Computed values

[PET-OMat-S (machine-learned potential)] WMoO6 (space group P4/nmm), +3% biaxial strain in the (001) plane, other dimensions held: ΔE vs. the undeformed cell = 37.61 meV per atom, average in-plane normal stress (+ tensile, − compressive) = 13.15 GPa
[GLLB-SC] 4H-ZnS (space group P63mc), -4.5% biaxial strain in the (0001) plane, other dimensions held: computed VBM–CBM gap = 3.78 eV; vs measured: unstrained ZnS (4H, P63mc): band gap = 3.85 eV
[DFT (LDA)] CdI2-type FeBr2 (space group #164), uniaxial [11-20] strain of -0.5%: volume = 22.1 Å³/atom; vs measured: unstrained FeBr2 (P-3m1): volume = 25.63 Å³/atom (293 K, diffraction)
[PET-MAD-S 1.6 (machine-learned potential)] monoclinic ordered Hf0.5Ti0.5N (space group #5), biaxially strained by +2.4% in the (001) plane: ΔE vs. the undeformed cell = 14.66 meV per atom, average in-plane normal stress (+ tensile, − compressive) = 9.126 GPa
[GFN1-xTB (tight binding)] trigonal NbSi3C2Ge2 (space group #156): near-Fermi-level density of states (DOS, window half-width ≈ 0.2 eV) = 0.685 states/eV per atom
[MACE-MPA-0 (machine-learned potential)] tetragonal ordered Mg0.75Zn0.25O (space group #123): formation energy = -2.48 eV atom⁻¹
[DFT-PBEsol] ZrCd2 (space group I4/mmm), -1.5% biaxial strain in the (001) plane (remark: doubtful): ΔE vs. the undeformed cell = 3.313 meV per atom
[MACE-MPA-0 (machine-learned potential)] rhombohedral InGa4As4Sb (space group #160): volume = 26.1 Å³/atom
[DFT-PBEsol] monoclinic AgCuCr2O4 (space group #12): magnetization M = 0.75 μ_B/atom
[DFT-PBE] monoclinic Ir2Ni2SiGe3 (space group #6), biaxially strained by +1% in the (001) plane: near-Fermi-level density of states (DOS, window half-width ≈ 0.2 eV) = 0.315 states/eV per atom
[SevenNet-l3i5 (machine-learned potential)] trigonal Mg4GeSiO8 (space group #156), biaxially strained by +0.75% in the (10-10) plane: volume = 11.2 Å³/atom
[DFT-PBE] In4P2NSb (space group Pmm2): volume = 25.6 Å³/atom
[DFT (LDA)] orthorhombic Al4P2AsSb (space group #25), uniaxial [010] strain of -2%: ΔE vs. the undeformed cell = 3.202 meV per atom, stress along the uniaxial loading direction (positive for tension) = -2.292 GPa
[HSE06@PBE] WSe2, 2D slab: E_vac − E_CBM = 3.09 eV
[DFT-PBEsol] WMoCo6 (space group P-6m2), +1.6% biaxial strain in the (11-20) plane: magnetization M = 0.19 μ_B/atom
[PBE0] tetragonal SrTiO3 (space group #99): computed minimum direct energy gap = 4.444 eV; vs measured: SrTiO3 (cubic perovskite, Pm-3m): smallest direct gap = 3.75 eV
[DFT-PBE] monoclinic ordered W0.125Mo0.875N (space group #8), pressurized to 6 GPa: volume = 9.9 Å³/atom
[DFT-PBEsol] rhombohedral In5Sn (space group #155), biaxially strained by +1% in the (0001) plane: volume = 26.1 Å³/atom
[DFT-PBEsol] orthorhombic ordered SnS0.75Se0.25 (space group #65), under biaxial strain of +2.25% in the (001) plane, other dimensions fixed: ΔE vs. the undeformed cell = 10.00 meV per atom, average in-plane normal stress (+ tensile, − compressive) = 2.845 GPa
[DFT-PBEsol] monoclinic Hf2ZrGeO8 (space group #10), under biaxial strain of -1.5% in the (001) plane, other dimensions fixed: hole effective mass (harmonic mean over directions) = 1.888 m₀, ΔE vs. the undeformed cell = 9.266 meV per atom, average in-plane normal stress (+ tensile, − compressive) = -8.136 GPa
[DFT-PBEsol] KAsO2 (space group Pbcm), +2% biaxial strain in the (100) plane: ΔE vs. the undeformed cell = 3.510 meV per atom, average in-plane normal stress (+ tensile, − compressive) = 1.705 GPa
[PET-OMAD-S (machine-learned potential)] Zr2TlC MAX phase, biaxially strained by -1.5% in the (11-20) plane: ΔE vs. the undeformed cell = 6.516 meV per atom, average in-plane normal stress (+ tensile, − compressive) = -3.919 GPa
[PET-OMAD-S (machine-learned potential)] PtCuSn2 (space group P-3m1), +0.8% biaxial strain in the (0001) plane: ΔE vs. the undeformed cell = 1.340 meV per atom, average in-plane normal stress (+ tensile, − compressive) = 1.357 GPa
[SevenNet-0 (machine-learned potential)] cubic AgMgAuSn (space group #216): volume = 20.0 Å³/atom